crystal	symmetry	case	functional	remark	result	experiment
NbWCAs	Pmma	-	DFT (PBEsol)	-	DOS within ~0.2 eV of E_F 0.544 states/eV per atom	-
TiZrSr2O6	Fm-3m	-	DFT (PBEsol)	doubtful	reciprocal of the direction-averaged inverse hole effective mass 1.209 mₑ	-
Sn2PbBaO6	P4/mmm	-	HSEsol	-	computed VBM–CBM gap 2.67 eV	-
InSc6YN8	C2/m	ε_biax = +3% in the (001) plane	DFT (PBEsol)	-	maximum first-shell bond length around yttrium 2.405 Å; strain component in the direction normal to (001) -1.565 %	-
SnSe2 (tin(IV) selenide)	I-42d	-	MACE-MPA-0 (machine-learned potential)	doubtful: it relaxed to a cell whose proportions differ from the given one's by over 8%	lowest q = 0 optical phonon frequency ν_opt (minus sign if imaginary) 31.71 cm-1	-
ZnCdSeTe	Pmm2	ε_biax = -2% in the (001) plane	DFT-LDA	-	lowest q = 0 optical phonon frequency ν_opt (minus sign if imaginary) 44.34 cm-1	-
RuZrSr2O6	I4/m	(100)-plane biaxial strain: -2.4%, cell clamped out of plane	DFT (PBEsol)	-	DOS within ~0.2 eV of E_F 0.260 states/eV per atom; degree of spin polarisation around E_F -92.05 %; largest local spin magnetic moment μ_spin 1.395 μB	-
Al8Cu2NiTi	P422	ε_biax = +1.2% in the (110) plane	DFT (PBEsol)	-	strain component in the direction normal to (110) -1.318 %	-
Li3Bi (lithium bismuthide)	P63/mmc	-2.4% uniaxial deformation along [0001]	DFT (PBE)	-	mean transverse strain ε_trans 0.049 %	-
ordered Na0.5Li0.5S	P3m1	ε_biax = +1% in the (0001) plane	PET-OMat-S (machine-learned potential)	-	strain-induced change in total energy 0.910 meV/atom; direction-averaged in-plane stress σ_ip (positive for tension) 0.703 GPa	-
GaScYN3	P3m1	ε_biax = -1% in the (0001) plane	DFT (PBE)	-	ε(0) 53.2	-
rutile stannic oxide	-	-	DFT (PBE)	-	unit-cell parameter a 4.832 Å; unit-cell parameter c 3.243 Å; crystal density 6.611 g/cm3; mean distance to the closest neighbouring atom 2.092 Å; minimum first-shell coordination distance d_min of Sn 2.092 Å; maximum first-shell bond length around tin 2.095 Å	a = 4.738 Å (rutile (cassiterite), ceramic, X-ray diffraction), density = 6.9 g/cm³ (cassiterite, average for mineral)
CdI2 (cadmium(II) iodide)	-	isolated sheet, +3% in-plane biaxial strain	r2SCAN meta-GGA	-	reciprocal of the direction-averaged inverse hole effective mass 0.692 mₑ; strain-induced change in total energy 10.09 meV/atom; average in-plane stress (tensile positive) 0.982 N/m	-
Mo2Ta	I4/mmm	-	DFT (PBE)	-	DOS within ~0.2 eV of E_F 0.437 states/eV per atom; avg. Fermi velocity v_F 7.605 10⁵ m/s; free-carrier plasma energy averaged over all directions 6.845 eV; bare in-plane plasma frequency ω_p,ab 7.064 eV; c-axis unscreened plasma energy 6.386 eV; directionally averaged resistivity–mean free path product 9.165 10⁻¹⁶ Ω m²	-
HfO2 (hafnia)	C2/m	-	LAK	doubtful: it includes the strain energy of another functional's geometry	E_form -3.90 eV/atom	HfO2 (P21/c): formation enthalpy = -1145 kJ/mol (298 K, Barin thermochemical tables)
Sn2Si2Ge3C	Fmm2	-	DFT (PBE)	-	V/N 21.8 Å3/atom	-
RuTiLa2O6	P4/mmm	-	SevenNet-l3i5 (machine-learned potential)	without LO-TO splitting	highest Γ-point phonon frequency 738 cm-1	-
PbGe3	P-6m2	-	DFT (PBE)	-	V/N 28.4 Å3/atom	-
NiAuP3	C2/m	-	DFT (PBE)	-	V/N 16.4 Å3/atom	-
β-silver(I) telluride	P21/c	ε_biax = +1.6% in the (010) plane	DFT (PBEsol)	-	computed VBM–CBM gap 0.00 eV	unstrained Ag2Te (P21/c): band gap = 0.05 eV
Cd2Bi	Fmmm	-	r2SCAN meta-GGA	-	computed VBM–CBM gap 0.00 eV	-
Cd4Ni2Pr3Tm2	Pbam	-	DFT (PBE)	-	V/N 24.4 Å3/atom	-
In4P3As	R3m	+2% biaxial strain in the (0001) plane	DFT (PBEsol)	-	V/N 26.8 Å3/atom	-
PtHfS2Te2	Cm	-	PET-MAD-S 1.6 (machine-learned potential)	without LO-TO splitting	highest Γ-point phonon frequency 367 cm-1	-
ordered Hf0.4Zr0.6N	R-3m	ε_biax = +3% in the (0001) plane	DFT (PBE)	-	V/N 12.4 Å3/atom	-
AlInPSb	Pmm2	+2.4% axial strain along [001] at fixed cross-section	PBEsol+D3(BJ)	-	lowest q = 0 optical phonon frequency ν_opt (minus sign if imaginary) 62.49 cm-1	-
Ge2O3	Cmcm	-	rev-vdW-DF2	without LO-TO splitting	highest Γ-point phonon frequency 651 cm-1	-
Ga3AlP3As	Amm2	+2.4% uniaxial strain along [100]	GFN1-xTB (tight binding)	-	V/N 22.7 Å3/atom	-
Pb6S5Te	P3m1	-	MACE-MPA-0 (machine-learned potential)	-	V/N 35.9 Å3/atom	-
Pb2ZrTiO6 (PZT 50/50)	R3m	-	DFT (PBE)	-	lowest q = 0 optical phonon frequency ν_opt (minus sign if imaginary) -45.74 cm-1	-
TaTi	R-3m	-	DFT (PBEsol)	-	unit-cell parameter a 2.915 Å; unit-cell parameter c 14.23 Å; crystal density 10.88 g/cm3; mean distance to the closest neighbouring atom 2.908 Å	-
In6P5N	P31m	-	HSE06 hybrid DFT	-	computed VBM–CBM gap 0.73 eV	-